OFR2 predicts that V2B (I4/mcm, no. 140) (at 10 GPa) has a density of states N(E) averaged over approximately EF ± 0.2 eV of 0.568 states/eV per atom.

MACE-MPA-0 (machine-learned potential) predicts that Y4TiSb5 (I4/m, no. 87) has a VRH shear modulus G of 36.28 GPa, a polycrystalline Young's modulus (Hill) of 90.81 GPa, an elastic modulus C11 of 134.0 GPa, an elastic modulus C12 of 33.68 GPa, an elastic modulus C13 of 17.77 GPa and an elastic modulus C33 of 142.4 GPa.

PET-OMat-S (machine-learned potential) gives Mg2PtAl (P63/mmc) a VRH shear modulus G of 51.09 GPa, a polycrystalline Young's modulus (Hill) of 128.9 GPa, an elastic modulus C11 of 178.2 GPa, an elastic modulus C12 of 78.54 GPa, an elastic modulus C13 of 44.29 GPa and an elastic modulus C33 of 136.0 GPa.

r2SCAN predicts that Sc3TiSn2N2 (P3m1, no. 156) (-0.8% biaxial strain in the (0001) plane) has a cell volume per atom of 16 A^3/atom.

SCAN gives 4Hb-TaSe2 a density of states N(E) averaged over approximately EF ± 0.4 eV of 0.531 states/eV per atom.

HSE06 gives Nb3WSi2C6 (P3m1, no. 156) (+1.5% shear strain between [11-20] and [0001]) a calculated band-gap energy of 0.0 eV.

PBEsol predicts that chalcopyrite CdSnAs2 (I-42d, no. 122) (+1.5% biaxial strain in the (110) plane) has a cell volume per atom of 29 A^3/atom.

LDA predicts that TiTaFeCo (F-43m, no. 216) (remark: without LO-TO splitting) has a highest phonon wavenumber at q = 0 (without LO–TO splitting) of 257 cm^-1.

PBEsol predicts that Pb4Cd2Se3Te3 (Cm) (at 1.5 GPa) has an a-axis lattice constant of 14.17 Å, a cell length b of 4.310 Å, a lattice parameter c of 12.12 Å, a theoretical density of 8.294 g/cm3 and an average distance from each atom to its closest neighbor of 2.944 Å.

PBEsol gives Sr2Pd4ZnPb3 (P-4m2) a cell volume per atom of 23 A^3/atom.

HISS predicts that Ca7Sb3O2 (I4/mmm, no. 139) (on the lattice of Ca7Bi3O2) has a density of states N(E) averaged over approximately EF ± 0.4 eV of 0.326 states/eV per atom.

r2SCAN gives NbIrPb (F-43m) a cell volume per atom of 21 A^3/atom.

EAM (force field) predicts that CoPtPdNi5 (P4/mmm, no. 123) (+0.5% uniaxial strain along [110]) has a strain energy per atom of 0.132 meV/atom and a tension-positive uniaxial stress of 0.727 GPa.

vdW-DF-C09 gives MgHgZnTe3 (Imm2, no. 44) a calculated direct band gap of 0.811 eV.

PET-OMat-S (machine-learned potential) predicts that Mn2CuAl2Ga (I4/mmm) has a compression modulus of 131 GPa.

HSE06+D3(BJ) gives C16H4F6P2Se2 (P-1) a me* of 3.38 m_e.

r2SCAN predicts that CaLa2IrO6 (R-3, no. 148) has a ΔHf of -2.8 eV per atom.

r2SCAN+D3(BJ) predicts that C4H6S2 (P21/c, no. 14) has a cell volume per atom of 11 A^3/atom.

r2SCAN0 gives monoclinic Cu2SiS3 a calculated direct band gap of 3.595 eV. Measurements on it find a band gap of 2.56 eV (powder).

r2SCAN+rVV10 gives BaBi2HfO6 (R3, no. 146) (+0.75% shear strain between [0001] and [1-100]) a calculated direct band gap of 3.444 eV.

HSE06 predicts that K2Pd (P6/mmm, no. 191) has an elastic modulus C44 of 1.83 GPa.

vdW-DF-cx gives Mn4C2PSe (P-6m2) (remark: doubtful: it includes the strain energy of another functional's geometry) a ΔHf of -0.1 eV per atom.

PBEsol gives Cs2RbKCd4P4 (C2/m, no. 12) (+1% biaxial strain in the (010) plane) a calculated band-gap energy of 0.2 eV.

PBEsol predicts that LiAgPb2Te2F2 (P-4m2, no. 115) has a ΔHf of -1.1 eV per atom.

HSE06 gives Ca2Pt2Zn (Immm, no. 71) a cell volume per atom of 21 A^3/atom.

r2SCAN gives FeAl5Cd (Ama2, no. 40) an a-axis lattice constant of 8.667 Å, a cell length b of 6.595 Å, a lattice parameter c of 7.645 Å, a theoretical density of 4.608 g/cm3 and an average distance from each atom to its closest neighbor of 2.498 Å.

r2SCAN gives tetragonal Sr3Ru2O7 (-0.8% biaxial strain in the (001) plane) an a-axis lattice constant of 3.913 Å, a lattice parameter c of 20.44 Å, a theoretical density of 6.122 g/cm3, an average distance from each atom to its closest neighbor of 2.118 Å, a minimum first-shell distance around O of 1.957 Å and a longest O–X distance (X = first-shell neighbor) of 2.005 Å. As measured, unstrained Sr3Ru2O7 (body-centred tetragonal, n=2 Ruddlesden-Popper, I4/mmm) has a = 3.89, c = 20.732 Å (single crystal).

rVV10 gives Li2TeI6 (R-3) (remark: without LO-TO splitting) a highest phonon wavenumber at q = 0 (without LO–TO splitting) of 221 cm^-1.

r2SCAN+D3(BJ)-ATM gives Au5Cu3 (I4mm, no. 107) a cell volume per atom of 15 A^3/atom.

DD-RSH-CAM gives C6H2B2Cl2O4 (P-1, no. 2) a calculated band-gap energy of 6.5 eV.

PET-MAD-S 1.6 (machine-learned potential) predicts that MgZnSSe (R3m, no. 160) has a min. optical phonon freq. at Γ (imag. as negative) of 75.34 cm^-1.

PET-OMAD-S (machine-learned potential) predicts that SiC (P3m1, no. 156) has a cell volume per atom of 10 A^3/atom. Experiment gives SiC (R3m) a volume of 10.33 Å³/atom (diffraction).